crystal; space group; case; method; cell volume per atom [A^3/atom]; experiment
IrHf2NbO8; Cmm2; -; MACE-MPA-0 (machine-learned potential); 12.3; -
RhTe; Fm-3m; -; GGA-PBEsol; 19.6; RhTe (P63/mmc): volume 19.51 Å³/atom (diffraction)
γ-Sn3N4; -; -; PBE+D3(BJ); 13.8; -
Mg3S2Se; Cm; -; MACE-MPA-0 (machine-learned potential); 24.5; -
SrNi2Ge2; I4/mmm; +2% axial strain in the [001] direction; DFT-LDA; 17.0; -
AgAuHgSiSe4; I-4; -; DFT-LDA; 24.4; -
cubic CaRuO3; -; -; PET-OMat-S (machine-learned potential); 12.0; CaRuO3 (Pnma): volume 11.29 Å³/atom (diffraction)
WSiC2; P3m1; -; DFT-LDA; 11.3; -